First-principles data

Formula & Space group & Case & Functional & Result & experimental value \\
\hline
Cs2CrO4 & Pnma & - & r2SCANh & enthalpy of formation -2.1 eV atom⁻¹ & formation enthalpy -341.57 kcal/mol (298 K) \\
rutile CrO$_2$ & P4$_2$/mnm & - & r2SCAN0 & unit-cell parameter a 4.346 Å; c-axis lattice parameter 2.920 Å & a = 4.422, c = 2.918 Å (tetragonal) \\
spinel Co$_3$S$_4$ & - & - & r2SCAN+D4 & enthalpy of formation -0.6 eV atom⁻¹ & formation enthalpy -359.2 kJ/mol, or -0.5318 eV/atom (298 K) \\
zinc blende MgS & - & - & SCAN & unit-cell parameter a 5.643 Å & a = 5.62 Å (zincblende) \\
zinc blende CuCl & F$\bar{4}$3m & on the r2SCAN structure & B3LYP & calculated band gap E$_g$ 2.7 eV & band gap 3.4 eV (zincblende) \\
K2Hg(CN)4 & Fd-3m & - & DFT (r2SCAN) & atomisation energy per atom 4.72 eV atom⁻¹ & - \\
Os$_2$Si$_3$ & Pbcn & - & AM05 & unit-cell parameter a 11.099 Å; b 8.954 Å; c-axis lattice parameter 5.560 Å & a = 11.094, b = 8.927, c = 5.551 Å (diffraction, on the paper's own axes) \\
Ba$_{3}$ThSe$_{7}$ & Imm2 & lattice parameters and atomic positions from r2SCAN+rVV10 & PBE0 & calculated smallest direct band-gap energy E$_g$,dir 2.47 eV & - \\